SiGe2N4 [P21/m] was studied in WC (remark: doubtful: it includes the strain energy of another functional's geometry), where its formation enthalpy equals -0.50 eV atom⁻¹.
Within SevenNet-0+D3(BJ) (machine-learned potential), TiSiO4 [P2] is found to have a formation enthalpy of -2.91 eV atom⁻¹.
orthorhombic VMoSi4 [F222] was studied in DFT-PBEsol, where its formation enthalpy equals -0.54 eV atom⁻¹.
Within PW91, monoclinic ZrNbO4 [P21] (remark: doubtful: it includes the strain energy of another functional's geometry) is found to have a formation enthalpy of -2.96 eV atom⁻¹.
Within DFT-PBEsol, trigonal Ag6Al5InO12 [P-31m] is found to have a formation enthalpy of -1.88 eV atom⁻¹.
orthorhombic Sn2CGe [Pmm2] was studied in DFT (LDA), where its formation enthalpy equals 0.68 eV atom⁻¹.
Within revTPSS, tetragonal ordered SrHf0.5Zr0.5O3 [I4/m] (remark: doubtful: it includes the strain energy of another functional's geometry) is found to have a formation enthalpy of -3.38 eV atom⁻¹.
monoclinic HfZr2O6 [C2] was studied in WC (remark: doubtful: it includes the strain energy of another functional's geometry), where its formation enthalpy equals -3.18 eV atom⁻¹.
Within DFT-PBE, hexagonal TaNb2N3 [P-62m] is found to have a formation enthalpy of -1.12 eV atom⁻¹.
Within DFT-PBE, Ta2O5 [Pmmn] is found to have a formation enthalpy of -2.97 eV atom⁻¹. As measured, Ta2O5 (phase not stated) has a formation enthalpy of -2060 kJ/mol.
trigonal Pt3SSe3Te2 [P3m1] was studied in DFT-r2SCAN (remark: doubtful: it includes the strain energy of another functional's geometry), where its formation enthalpy equals -0.37 eV atom⁻¹.
orthorhombic Rb2OsCl3Br3 [Fmm2] was studied in MACE-MPA-0 (machine-learned potential), where its formation enthalpy equals -1.20 eV atom⁻¹.
ZrSi3C2Ge2 [P3m1] was studied in DFT-PBEsol, where its formation enthalpy equals 0.10 eV atom⁻¹.
TiCo2NiSi2 [Pmn21] was studied in SevenNet-l3i5 (machine-learned potential), where its formation enthalpy equals -0.68 eV atom⁻¹.
hexagonal LiNa2CuSe2 [P-6m2] was studied in r2SCAN+D3(BJ)-ATM, where its formation enthalpy equals -1.02 eV atom⁻¹.
GeSn2N4 [Pm] was studied in SevenNet-0 (machine-learned potential), where its formation enthalpy equals 0.17 eV atom⁻¹.
TiMoN2 [P63/mmc] was studied in revPBE (remark: doubtful: it includes the strain energy of another functional's geometry), where its formation enthalpy equals -0.97 eV atom⁻¹.
orthorhombic BaGa2Al2 [Imm2] was studied in MACE-MPA-0 (machine-learned potential), where its formation enthalpy equals -0.35 eV atom⁻¹.
Within DFT-r2SCAN, rhombohedral Co3NiSi4 [R3] (remark: doubtful: it includes the strain energy of another functional's geometry) is found to have a formation enthalpy of -0.46 eV atom⁻¹.
Within MACE-MPA-0 (machine-learned potential), Li2Sr2Mg2O5 [P-3m1] is found to have a formation enthalpy of -2.46 eV atom⁻¹.
tetragonal ordered Mg0.5Zn0.5O [P-4m2] was studied in MACE-MPA-0+D3(BJ) (machine-learned potential), where its formation enthalpy equals -2.20 eV atom⁻¹.
trigonal SnReS2Se2 [P3m1] was studied in PBE+D3(BJ), where its formation enthalpy equals -0.16 eV atom⁻¹.
Within DFT-PBEsol, B1 zinc monosulfide is found to have a formation enthalpy of -0.54 eV atom⁻¹. When ZnS (F-43m) is measured, the formation enthalpy is -206.1 kJ/mol.
rhombohedral SbNi2GaO6 [R3] was studied in PBE+U, where its formation enthalpy equals -1.74 eV atom⁻¹.
Within SevenNet-l3i5 (machine-learned potential), cubic barium selenate (BaSeO4) [F-43m] is found to have a formation enthalpy of -1.50 eV atom⁻¹. Experiment gives BaSeO4 (Pnma) a formation enthalpy of -280 kcal/mol (298 K).
Al2PAs [R3m] was studied in PET-OMat-S (machine-learned potential), where its formation enthalpy equals -0.55 eV atom⁻¹.
Within SevenNet-l3i5 (machine-learned potential), Hg3Al [I4/mmm] (remark: doubtful: it relaxed to a cell whose proportions differ from the given one's by over 8%) is found to have a formation enthalpy of 0.13 eV atom⁻¹.
Within rev-vdW-DF2, trigonal SnMoSTe3 [P3m1] is found to have a formation enthalpy of -0.17 eV atom⁻¹.
trigonal SnMo3SeTe7 [P3m1] was studied in MS2 (remark: doubtful: it includes the strain energy of another functional's geometry), where its formation enthalpy equals -0.24 eV atom⁻¹.
stannite copper manganese tin selenide was studied in DFT-PBEsol, where its formation enthalpy equals -0.27 eV atom⁻¹.
Within DFT-PBE, Sc5CoSb3 [P63/mcm] is found to have a formation enthalpy of -0.75 eV atom⁻¹.
monoclinic ordered Rb0.5K0.5HoS2 [C2/m] was studied in PET-OMat-S (machine-learned potential), where its formation enthalpy equals -1.88 eV atom⁻¹.